First-principles data

| Formula | Symmetry | Case | Method | Remark | Result | expt. |
|---|---|---|---|---|---|---|
| CaZnGa | #44 | - | r²SCAN, from the optical spectrum | - | plasma energy of the free electrons 3.95 eV | - |
| CsBa2Ta3O10 | #123 | - | r2SCAN | - | density 7.38 g/cm³; energy above competing phases -6 meV/atom; cohesive energy 6.74 eV/atom | - |
| CdSbS2Br | C2/m | - | HSE06 | - | theoretical least direct gap 2.36 eV | - |
| CsSnICl2 | #26 | - | r²SCAN+rVV10 | - | theoretical band gap 1.23 eV | - |
| CsCl-type ScZn | - | - | phonons alone in r²SCAN, at 300 K | - | mean free path of electrons at 300 K in r2SCAN 5.5 nm | - |
| SrClF | Pnma | - | HSE06 | - | theoretical band gap 7.62 eV | - |
| NaCd3SbO6 | #167 | - | r2SCAN | - | net moment 0.00 μB per atom | - |
| Na3HSe2 | #161 | - | r2SCAN | - | volume 23.7 Å³ per atom | - |
| Tb2RuIn | #225 | - | PBEsol, Reuss's bound at 300 K | - | Reuss bulk modulus at 300 K by PBEsol 90.5 GPa | - |
| SrMg2Au4 | #139 | - | r2SCAN | - | energy of formation -0.67 eV per atom | - |
| BiSCl | #59 | - | derived from a calculation of effective masses (r²SCAN on HSE06+D3's structure, without spin-orbit coupling) | - | mean hole mass within the layers in r2SCAN 0.79 mₑ | - |
| Bi2IBr | C2/m | temperature: 600, bands: hse06, doping: 20 | Boltzmann transport at a constant relaxation time (r²SCAN's bands fitted to HSE06's, with spin-orbit coupling) | - | Seebeck coefficient with 10²⁰ electrons per cm³ at 600 K from the bands alone -78 μV/K; conductivity mass with 10²⁰ electrons per cm³ at 600 K 0.26 mₑ; complexity factor with 10²⁰ electrons per cm³ at 600 K 1.3; peak power factor with electrons at 600 K for 10 fs 7.3 μW/(cm K²); peak power factor with electrons at 600 K for 10 fs along the best axis 17.0 μW/(cm K²); ratio of the best axis's peak power factor with electrons at 600 K to the worst axis's at that doping 12.6 | - |
| LiZrON | P4/mmm | - | r2SCAN | - | volume 10.6 Å³ per atom | - |
| K2ZnBr4 | #4 | - | r2SCAN | - | electronic permittivity 2.81 | - |
| Cs2LiTl2Cl5 | #119 | - | r²SCAN+rVV10 | - | volume 28.5 Å³ per atom | - |
| MgBr2 | Pnma | - | r²SCAN+rVV10 | - | net moment 0.00 μB per atom | - |
| BaAlH5 | #33 | - | r2SCAN | without LO-TO splitting | top optical phonon 1744 cm⁻¹ | - |
| Li2LuSbS4 | #166 | - | HSE06 | - | energy of formation -1.34 eV per atom | - |
| 1T'''-MoS2 | - | - | r²SCAN, of the electrons alone, at long wavelengths | - | birefringence 1.310; refractive index 4.069 | MoS2 (layered, uniaxial, P63/mmc): size of the birefringence = 1.34 (at 1550 nm, optically negative, spectroscopic ellipsometry); MoS2 (molybdenite, P63/mmc): refractive index = 4.7 (at 589.3 nm) |
| Cs2RbAlCl6 | #225 | - | r2SCAN | - | net moment 0.00 μB per atom | - |
| SrSn | #63 | - | r2SCAN | - | spin polarisation of the current, negative for the minority spin 0.0 % | - |
| Sc2WO6 | Pnma | - | r2SCAN | without LO-TO splitting | top optical phonon 863 cm⁻¹ | - |
| LiSbO2 | #15 | - | r²SCAN+rVV10 with independent particles and HSE06's gap, where absorption reaches 1 per μm | by direct transitions alone, 0.32 eV above the indirect gap | photon energy at which absorption reaches 1 per μm 3.17 eV | - |
| 6R-PbI2 | #166 | - | vdW-DF3-opt2 | - | theoretical band gap 2.11 eV | PbI2 (P-3m1): band gap = 2.55 eV |